Computed values

formula  symmetry  system  expt.  functional  remark  result
Mg2CdZnSe4  P-42m  -  -  GGA-PBEsol  -  elastic constant C13 45.37 GPa; elastic constant C33 65.43 GPa; elastic constant C44 24.27 GPa; Poisson's ratio (Hill average) 0.351; longitudinal speed of sound in a polycrystal 4.157 km/s; transverse speed of sound in a polycrystal 1.992 km/s
HfTi5N6  P-6m2, hexagonal  -  -  r2SCAN meta-GGA  -  resistivity from phonons at 300 K (in the basal plane) 37.57 μΩ cm; resistivity from phonons at 300 K (along c) 12.82 μΩ cm; electron-phonon coupling constant λ 0.497; electrons' mean free path at 300 K 5.784 nm
CsKH2I4  I422, tetragonal  -  -  GGA-PBEsol  doubtful: two programs disagree under PBEsol; without LO-TO splitting  top optical phonon 899 cm-1
In3Ga2Sb5  I-4m2, tetragonal  -  -  HSE06 hybrid DFT  -  theoretical band gap 0.32 eV
GeSiO4  Cmmm, orthorhombic  constrained to the SnSiO4 lattice  -  TASK  -  theoretical band gap 2.88 eV
Na3HgF6  R3, rhombohedral  P = 12 GPa  -  PET-MAD-S 1.6 (machine-learned potential)  -  lowest optical phonon at the zone centre (negative if imaginary) 101.7 cm⁻¹
WC-type ZrS  -  ε_biax = -2% in the (10-10) plane  unstrained ZrS (P4/nmm): volume = 19.88 Å³/atom (diffraction)  DFT-LDA  -  volume 16.7 Å³/atom
Nb4CuAgAl6  C2/m, monoclinic  -  -  SOGGA  -  volume 15.7 Å³/atom
CuPO2  I-42d, tetragonal  -  -  r2SCAN+D3(BJ)-ATM  -  density of states within about 0.2 eV of the Fermi level 0.378 states/eV per atom
LiMg3Ge8  R-3m, rhombohedral  -  -  HSE06 hybrid DFT  -  density of states within about 0.4 eV of the Fermi level 0.129 states/eV per atom
Sc3AlN4  Cmmm  -0.5% biaxial strain in the (001) plane  -  r2SCAN meta-GGA  -  longest distance from Sc to its first shell of neighbours 2.259 Å; strain normal to the (001) plane 0.234 %
Ba2ZnAl  P4/mmm, tetragonal  -  -  LAK  -  volume 37.1 Å³/atom
Sr3SSe2  Immm  -  -  HSE06+BSE  -  refractive index at 589 nm with excitons 2.465
Sr2GaAl  R3m, rhombohedral  -  -  optB86b-vdW+U  doubtful  mean Fermi velocity 3.049 10⁵ m/s
RuCuP  F-43m  -  -  DFT-LDA  -  density of states within about 0.2 eV of the Fermi level 0.475 states/eV per atom; mean Fermi velocity 6.290 10⁵ m/s
Ti4C2GeSn  P-6m2  -  -  HSE06 hybrid DFT  -  theoretical band gap 0.00 eV
Ti3Se  Cmcm, orthorhombic  -  -  SevenNet-0 (machine-learned potential)  doubtful: it relaxed to a cell whose proportions differ from the given one's by over 8%; without LO-TO splitting  top optical phonon 225 cm-1
NaBiHf2O6  Imm2  +2% uniaxial strain along [001]  -  HISS+SOC  -  theoretical band gap 4.61 eV
AgNi2Ga  P4/mmm  -  -  r2SCAN meta-GGA  -  density 9.564 g/cm³; mean distance to the nearest neighbour 2.588 Å; lattice constant a 3.844 Å; lattice constant c 3.466 Å; mean distance from the Ag site to its 12 nearest neighbours 2.631 Å
SnMoS2Se2  P-6m2, hexagonal  -  -  DFT-LDA  -  volume 20.3 Å³/atom
Zr2V3Mn  R-3m, rhombohedral  -  -  PET-OMat-S (machine-learned potential)  -  energy of formation -0.12 eV/atom
TiCuAl5  P4/mmm, tetragonal  -  -  PET-OMat-S (machine-learned potential)  -  shear modulus (Hill average) 43.10 GPa; Young's modulus (Hill average) 112.2 GPa; elastic constant C11 161.2 GPa; elastic constant C12 30.31 GPa; elastic constant C13 82.51 GPa; elastic constant C33 143.7 GPa
CuBS2  I-42d  -  band gap = 3.61 eV (powder, UV-Vis diffuse reflectance)  HSE03  -  theoretical smallest direct gap 2.561 eV
Li2CdGeSe2Te2  C2, monoclinic  -  -  GGA-PBEsol  -  volume 26.8 Å³/atom
GeSnS3Te  P3m1, trigonal  ε_biax = -1% in the (0001) plane  -  rVV10  -  lowest optical phonon at the zone centre (negative if imaginary) 21.61 cm⁻¹
CaHgZn2Te4  I-4, tetragonal  -  -  GGA-PBEsol  -  mean electron mass 0.09 m_e
CaZn7O8  P3m1, trigonal  -  -  AM05  -  theoretical smallest direct gap 1.141 eV
Ta2SiB  P63/mmc, hexagonal  -  -  HISS+SOC  -  density of states within about 0.2 eV of the Fermi level 0.322 states/eV per atom
Pb2CdS2Se  P3m1, trigonal  -  -  HSE06 hybrid DFT  doubtful  mean electron mass 0.18 m_e
BaSr2Al4O9  R-3m  -  -  GGA-PBEsol  -  theoretical band gap 3.58 eV
AcCuF6  C2/m  -  -  HSE06 hybrid DFT  -  lattice constant a 6.175 Å; lattice constant b 7.166 Å; lattice constant c 4.728 Å; density 6.593 g/cm³; mean distance to the nearest neighbour 1.973 Å; β of the conventional cell 103.1 °
Mn3FeNi2  P4/mmm  -  -  SevenNet-l3i5 (machine-learned potential)  doubtful: it relaxed to a cell whose proportions differ from the given one's by over 8%  volume 11.5 Å³/atom